First-principles data

BiSBr in P2₁/m, +0.8% isotropic strain within the (100) plane by DD-r²SCANH → theoretical smallest direct gap 2.960 eV; vs experiment: BiSBr (Pnma): smallest direct gap = 2.25 eV (nanostructure, optical absorption)
ordered Hg₀.₂Zn₀.₈Te in R3m by PBEsol → formation energy -0.34 eV/atom
Na₂HgBi in Cmcm by HISS → theoretical band gap 0.00 eV
L12 TiAl₃ in Pm3̄m by TPSS → formation energy -0.39 eV/atom; vs experiment: TiAl3 (I4/mmm): formation enthalpy = -34 kcal/mol